r²SCAN run on tetragonal Hf2 Ni1 W1 (P4/mmm, no. 123), at the lattice parameters of Ti2WNi (remark: without LO-TO splitting) finished: highest zone-center phonon frequency = 221 cm-1
GGA-PBEsol run on AgTlI2 (I4/mcm), at 3 GPa (remark: without LO-TO splitting) finished: highest zone-center phonon frequency = 151 cm-1
GGA-PBEsol run on BaO3 (Aea2), at 10 GPa (remark: without LO-TO splitting) finished: highest zone-center phonon frequency = 953 cm-1
HSE run on hexagonal In1 Y2 (P63/mmc, no. 194), +2.4% strain along the [1-100] axis, no transverse cell relaxation (remark: without LO-TO splitting) finished: highest zone-center phonon frequency = 162 cm-1
GGA-PBEsol run on tetragonal Cu1 Ge2 Pd1 Sr1 (I-4m2, no. 119) (remark: without LO-TO splitting) finished: highest zone-center phonon frequency = 215 cm-1
r²SCAN run on tetragonal Ba2 F1 H1 I2 (P-4m2, no. 115) (remark: without LO-TO splitting) finished: highest zone-center phonon frequency = 777 cm-1
PET-OMAD-S (machine-learned potential) run on TiAuAl (Immm) (remark: without LO-TO splitting) finished: highest zone-center phonon frequency = 355 cm-1
r²SCAN run on tetragonal Ir2 Pt1 Zr1 (P4/mmm, no. 123) (remark: without LO-TO splitting) finished: highest zone-center phonon frequency = 202 cm-1
GGA-PBEsol run on monoclinic ordered BeSnP1.5As0.5 (C2, no. 5) (remark: without LO-TO splitting) finished: highest zone-center phonon frequency = 587 cm-1
PET-OMat-S (machine-learned potential) run on cubic Cu7 Ga1 (Fm-3m, no. 225) (remark: without LO-TO splitting) finished: highest zone-center phonon frequency = 241 cm-1
GGA-PBEsol run on monoclinic Cl1 Cs1 K1 O2 (Cm, no. 8), at the lattice parameters of CsRbO2Cl (remark: without LO-TO splitting) finished: highest zone-center phonon frequency = 1179 cm-1
r²SCAN run on BaTa2As2O11 (R-3m), -2.4% biaxial strain in the (11-20) plane (remark: without LO-TO splitting) finished: highest zone-center phonon frequency = 1088 cm-1
PET-OMat-S (machine-learned potential) run on rhombohedral Cr1 H6 Na3 (R-3, no. 148) (remark: without LO-TO splitting) finished: highest zone-center phonon frequency = 1644 cm-1
r²SCAN run on tetragonal Al2 Ni2 Ta1 V1 (P-4m2, no. 115) (remark: without LO-TO splitting) finished: highest zone-center phonon frequency = 372 cm-1
HSE run on B19 MoRh (Pmma), +4.5% shear strain between [100] and [001] (remark: without LO-TO splitting) finished: highest zone-center phonon frequency = 249 cm-1
r²SCAN run on rhombohedral B2 O6 Pt1 Sr1 (R-3, no. 148), at 4 GPa (remark: without LO-TO splitting) finished: highest zone-center phonon frequency = 1299 cm-1
vdW-DF2 run on YGaH6 (R-3m) (remark: without LO-TO splitting) finished: highest zone-center phonon frequency = 1617 cm-1
HSE run on ZrTe (P-6m2), +0.8% biaxial strain in the (10-10) plane (remark: without LO-TO splitting) finished: highest zone-center phonon frequency = 209 cm-1
r²SCAN run on monoclinic Ca4 Cd1 S6 Sr1 (C2/m, no. 12), at the lattice parameters of SrCa4CdSe6 (remark: without LO-TO splitting) finished: highest zone-center phonon frequency = 237 cm-1
GGA-PBEsol run on hexagonal B1 Ir1 (P-6m2, no. 187) (remark: without LO-TO splitting) finished: highest zone-center phonon frequency = 563 cm-1
HSE03 run on orthorhombic Al1 O4 W1 (Cmmm, no. 65) (remark: without LO-TO splitting) finished: highest zone-center phonon frequency = 901 cm-1
PET-MAD-S 1.6 (machine-learned potential) run on tetragonal Ru2 V1 Zn1 (P4/mmm, no. 123), -1.5% strain along the [110] axis, no transverse cell relaxation (remark: without LO-TO splitting) finished: highest zone-center phonon frequency = 288 cm-1
r²SCAN run on orthorhombic S2 Te1 Zn3 (I212121, no. 24), under biaxial strain of +1% in the (001) plane (remark: without LO-TO splitting) finished: highest zone-center phonon frequency = 316 cm-1
HSE06+D3 run on trigonal O8 Ti1 W2 (P-3m1, no. 164), at the lattice parameters of HfW2O8 (remark: without LO-TO splitting) finished: highest zone-center phonon frequency = 1042 cm-1
r²SCAN run on trigonal Cu3 Ni2 Pt1 (P3m1, no. 156) (remark: without LO-TO splitting) finished: highest zone-center phonon frequency = 283 cm-1
PET-MAD-S 1.6 (machine-learned potential) run on monoclinic Al2 As1 Bi3 Ga1 In1 (Pm, no. 6), at 1 GPa (remark: without LO-TO splitting) finished: highest zone-center phonon frequency = 319 cm-1
PET-OMat-S (machine-learned potential) run on tetragonal Co2 Fe1 Sn1 (P4/mmm, no. 123) (remark: without LO-TO splitting) finished: highest zone-center phonon frequency = 263 cm-1
HISS run on cubic Co1 In1 (Pm-3m, no. 221) (remark: doubtful; without LO-TO splitting) finished: highest zone-center phonon frequency = 150 cm-1
HSE run on CrMo3Ru2 (R-3m), -2.4% biaxial strain in the (11-20) plane (remark: without LO-TO splitting) finished: highest zone-center phonon frequency = 418 cm-1
r²SCAN run on rhombohedral ordered Mg0.25Cd0.5Zn0.25O (R3m, no. 160) (remark: without LO-TO splitting) finished: highest zone-center phonon frequency = 612 cm-1
GFN1-xTB (tight binding) run on rock-salt GaN (Fm-3m), -3% biaxial strain in the (111) plane (remark: without LO-TO splitting) finished: highest zone-center phonon frequency = 141 cm-1; vs experiment: unstrained GaN (F-43m): highest zone-centre phonon 552 cm⁻¹
r²SCAN run on tetragonal Al3 Os4 Si1 (P4/mmm, no. 123) (remark: without LO-TO splitting) finished: highest zone-center phonon frequency = 385 cm-1